Q: What does PBEsol give for MgFeTi₄O₈ (space group F4̄3m, #216) (remark: doubtful)?
A: The ΔHf is -2.71 eV per atom.

Task: estimate the PBEsol result for PbHgZn2Te4 (space group Cm) (remark: doubtful: it includes the strain energy of another functional's geometry).
Answer: ΔHf -0.35 eV per atom

Q: What does PBE give for BaPbAsI (space group Pmm2)?
A: The a is 4.503 angstrom, the lattice parameter b is 5.457 angstrom, the cell parameter along the c axis is 8.381 angstrom, the crystal density is 4.405 g/cm3 and the mean NN distance is 3.063 angstrom.

Task: estimate the PBEsol result for HfZr₃ (space group P6₃/mmc, #194).
Answer: near-Fermi-level density of states (DOS, window half-width ≈ 0.2 eV) 0.933 states/eV per atom

Task: estimate the GFN1-xTB (tight binding) result for Ga₅AlP₆ (space group C222, #21) ((001) in-plane biaxial strain of -1.2%).
Answer: strain energy 2.172 meV/atom and mean biaxial stress (tension positive) -1.329 GPa

Task: estimate the PBEsol result for Na2WO4 (space group Fd-3m).
Answer: softest optical mode frequency at q = 0 (negative if unstable) 89.99 cm^-1

Q: What does SevenNet-l3i5+D3(BJ) (machine-learned potential) give for YAlN₂ (space group P3m1, #156)?
A: The softest optical mode frequency at q = 0 (negative if unstable) is 162.7 cm^-1.

Task: estimate the LDA result for Na₂PtVO₄ (space group C2/m, #12) (remark: doubtful).
Answer: near-Fermi-level density of states (DOS, window half-width ≈ 0.2 eV) 0.395 states/eV per atom

Q: What does PBEsol give for GeSnSSe (space group R3m, #160)?
A: The calculated lowest direct band-gap energy E_dir is 0.162 eV.

Task: estimate the PBE result for CoNiSi4 (space group I41/amd) (-0.8% uniaxial strain along [110]).
Answer: calculated electronic band gap 0.00 eV

Q: What does r²SCAN give for Sn4SSe2Te (space group Pmmm) (+2.25% shear strain between [001] and [010])?
A: The strain energy is 0.361 meV/atom and the shearing stress is 0.216 GPa.

Q: What does PBE give for Mn3Co4Ge4 (space group Immm)?
A: The a is 3.643 angstrom, the lattice parameter b is 6.715 angstrom and the cell parameter along the c axis is 12.14 angstrom.

Q: What does r²SCAN give for GaScBN₃ (space group P3m1, #156)?
A: The electron effective mass m* is 0.27 m0.

Q: What does LDA give for RuIr₂NbO₈ (space group Cmm2, #35) (remark: doubtful: it includes the strain energy of another functional's geometry)?
A: The ΔHf is -1.65 eV per atom.

Task: estimate the r2SCAN+rVV10 result for WMoS2Te2 (space group P-6m2) (+1.6% biaxial strain in the (0001) plane, other dimensions held).
Answer: strain energy 6.819 meV/atom and mean biaxial stress (tension positive) 3.175 GPa

Task: estimate the r²SCAN result for FePt₂Ni₅ (space group P4/mmm, #123) ((001) in-plane biaxial strain of +1.5%).
Answer: calculated electronic band gap 0.00 eV

Task: estimate the PBEsol result for RuCo₂Ni (space group P4/mmm, #123) (remark: not the ground state).
Answer: near-Fermi-level density of states (DOS, window half-width ≈ 0.2 eV) 1.440 states/eV per atom, ⟨vF⟩ 2.643 10⁵ m/s, near-EF spin polarization -33.10 %, highest spin moment of any atom 1.102 Bohr magnetons, Drude plasma energy ħω_p averaged over directions 6.074 eV and in-plane Drude plasma frequency 6.466 eV

Q: What does r²SCAN give for KNiPS₄ (space group P4₂/mnm, #136)?
A: The electron effective mass m* is 1.04 m0.

Q: What does vdW-DF give for pyrite iron(II) disulfide?
A: The Poisson's ratio (Voigt–Reuss–Hill average) is 0.157, the polycrystalline longitudinal sound velocity is 7.869 km s⁻¹, the transverse elastic wave velocity in the polycrystal is 5.018 km s⁻¹ and the Debye temperature from elastic constants is 678.3 K.
Measurements on FeS2 (Pa-3) find a Poisson's ratio of 0.137 (pyrite), a longitudinal speed of sound of 8000 m/s, or 8 km/s (pyrite, average P-wave velocity of mineral), a transverse speed of sound of 5.18 km/s (pyrite, isotropic polycrystalline average) and a Debye temperature of 630 K (representative value).

Task: estimate the PBEsol result for Ba3ZrTi2O9 (space group P4mm) (+0.75% biaxial strain in the (001) plane).
Answer: out-of-plane strain ε⊥ for the (001) orientation -0.803 %

Task: estimate the PBEsol result for Ga4AlP5 (space group Imm2).
Answer: calculated lowest direct band-gap energy E_dir 1.637 eV

Task: estimate the PBE result for ScIn₃C₃ (space group P6₃/mmc, #194).
Answer: bulk modulus B 112 GPa

Task: estimate the PBE+U result for orthorhombic dysprosium chromite.
Answer: a 5.601 angstrom, lattice parameter b 7.648 angstrom and cell parameter along the c axis 5.302 angstrom
As measured, DyCrO3 (Pnma) has a = 5.28, b = 5.532, c = 7.573 Å (orthorhombic perovskite, ceramic, 300 K, Pbnm setting, synchrotron powder XRD, on the paper's own axes).

Q: What does PBEsol give for AgIn₃ (space group I4/mmm, #139) ((001) in-plane biaxial strain of -1%)?
A: The out-of-plane strain ε⊥ for the (001) orientation is 0.888 %.

Q: What does PET-OMat-S (machine-learned potential) give for HfVN2 (space group Imm2) (remark: without LO-TO splitting)?
A: The top zone-centre optical mode is 632 cm^-1.

Q: What does r2SCAN+rVV10 give for L12 MnNi₃ (space group Pm3̄m, #221)?
A: The V/N is 11.1 Å³/atom.
When it is measured, the volume is 11.60 Å³/atom (diffraction).

Q: What does PBE+D3(BJ) give for antimony(III) telluride (space group R3̄m, #166) ((0001) in-plane biaxial strain of -1.5%)?
A: The strain energy is 3.270 meV/atom and the mean biaxial stress (tension positive) is -1.047 GPa.

Task: estimate the LDA result for VTiSi₂ (space group Cmmm, #65).
Answer: near-Fermi-level density of states (DOS, window half-width ≈ 0.2 eV) 0.655 states/eV per atom and ⟨vF⟩ 3.284 10⁵ m/s

Q: What does r²SCAN give for AgIn (space group P2/m, #10)?
A: The near-Fermi-level density of states (DOS, window half-width ≈ 0.4 eV) is 0.303 states/eV per atom.

Task: estimate the LDA result for Na2Li2SSe (space group R3m) (remark: without LO-TO splitting).
Answer: top zone-centre optical mode 319 cm^-1

Task: estimate the PBEsol result for CsAg₃O₂ (space group P3̄m1, #164).
Answer: electron effective mass m* 1.33 m0

Task: estimate the Stillinger-Weber (force field) result for Hg₂ZnTe₃ (space group C2, #5) ((001) in-plane biaxial strain of +2%) (remark: doubtful: it relaxed to a cell whose proportions differ from the given one's by over 8%).
Answer: mean biaxial stress (tension positive) 0.313 GPa